{"compound": "RbBaCl3", "space_group": "Pnma", "method": "PBE", "net magnetic moment [μB/atom]": 0.00}
{"compound": "NiMn(BO3)F", "space_group": "Pna21", "method": "a study of an altermagnet's splitting in HSE06 (with r²SCAN+U's k-mesh correction)", "remark": "from a coarse k-mesh", "mean altermagnetic splitting in HSE06 [eV]": 0.009}
{"compound": "Cu3InI6", "space_group": "P31m", "method": "r²SCAN+rVV10", "formation energy [eV/atom]": -0.33}
{"compound": "lithium metagermanate", "space_group": "Cmc21", "method": "r²SCAN+rVV10", "formation energy [eV/atom]": -2.16}
{"compound": "Ba3ZnSb2O9", "space_group": "P63/mmc", "method": "r²SCANh", "volume [Å³/atom]": 14.3, "measured": "volume = 14.29 Å³/atom (diffraction)"}
{"compound": "iron(II) fluoride", "space_group": "C2/m", "method": "r²SCAN", "volume [Å³/atom]": 11.6, "measured": "FeF2 (P42/mnm): volume = 12.17 Å³/atom (diffraction)"}
{"compound": "Rb2NiFeO4 (rubidium nickel iron oxide)", "space_group": "I-4", "method": "PBE", "net magnetic moment [μB/atom]": 0.25}
{"compound": "Li4VO4F", "space_group": "P21", "method": "r²SCAN", "density [g/cm³]": 2.59, "energy above competing phases [meV/atom]": 7, "cohesive energy [eV/atom]": 4.99}